| crystal | symmetry | system | method | remark | result | lab value |
|---|---|---|---|---|---|---|
| InGa3AlSb5 | Cm | (010) surface, 8.8 Å film | HSE06 | - | E_surf 0.51 J/m^2 | - |
| RbMgBO₃ | P2₁3, No. 198 | neutral Mg vacancy (VMg), supercell of 24 atoms | r2SCAN | - | net spin magnetization integrated over the cell 2 μ_B; highest spin moment of any atom 0.323 μ_B | - |
| Y₂Sc₄Sn₃O₂ | I4/mmm, No. 139 | - | MACE-MPA-0 (machine-learned potential) | - | bulk modulus K 82 GPa | - |
| Ti₂CoCu(110) surface | Fm3̄m, No. 225 | 6.3 Å thick layer | vdW-DF3-opt2 | - | density of states N(E) averaged over approximately EF ± 0.2 eV 1.110 states/eV per atom | - |
| MgRh₆SiAs₃ | P6̄m2, No. 187 | neutral Si-on-As antisite (SiAs), 33-atom cell, μi = μi(pure element) | HSE06 | doubtful: it includes the strain energy of another functional's geometry | defect formation enthalpy ΔHf -0.60 eV | - |
| GeCu₂O₄ | C2/c, No. 15 | Cr dopant on a Ge site (CrGe), 1 out of 4 | r2SCAN | - | net spin magnetization integrated over the cell 2 μ_B | - |
| TaNbO₅ | C2, No. 5 | N dopant on an O site (NO) (site 2 of 6), dopant: N, 5% | HSE06 | doubtful | computed widest band gap in the vicinity of the Fermi level 1.774 eV | - |
| TaW7 | P-4m2 | - | N12 | - | density of states N(E) averaged over approximately EF ± 0.4 eV 0.527 states/eV per atom | - |
| Mn(001) surface | Cmcm, No. 63 | 13.1 Å thick layer | r2SCAN | doubtful | vacuum work function 4.86 eV | Mn (I-43m): work function = 3.8 eV (photoelectric) |
| LaH₂I | R3̄m, No. 166 | 2D form, 1-layer slab | HSE06+D3 | - | conduction-band effective mass 1.03 mₑ | - |
| In₃B₂As₄Sb | P1, No. 1 | S dopant on an As site (SAs) (site 2 of 4), 1 out of 16 | HSE06 | - | computed widest band gap in the vicinity of the Fermi level 0.587 eV; computed energy gap between occupied and unoccupied states 0.000 eV | - |
| HgCr₂O₄ | I4₁/amd, No. 141 | - | r2SCAN | - | highest spin moment of any atom 2.432 μ_B | HgCr2O4 (Fd-3m): ordered moment = 1.74 μB (for Cr, assuming a single magnetic phase, at a low temperature, by neutron diffraction, on a polycrystal) |
| FePd₅ | - | slab model of the (010) surface, roughly 11 Å in thickness, outermost Pd sites occupied by Pt | WC | - | net magnetic moment μ 0.79 Bohr magnetons per atom | - |
| Sr₂SnO₄ | Cmce, No. 64 | K dopant on a Sr site (KSr), 1 out of 8 | Hartree-Fock | - | net spin magnetization integrated over the cell 1 μ_B; highest spin moment of any atom 0.898 μ_B | - |
| TlNbOF₄ | C2, No. 5 | Ge dopant on a Nb site (GeNb), 1 out of 4 | PBEsol | - | computed widest band gap in the vicinity of the Fermi level 3.027 eV; computed energy gap between occupied and unoccupied states 0.426 eV | - |
| Ni2AuIn4 | R-3m | - | r2SCAN | - | volume 19.7 Å^3/atom | - |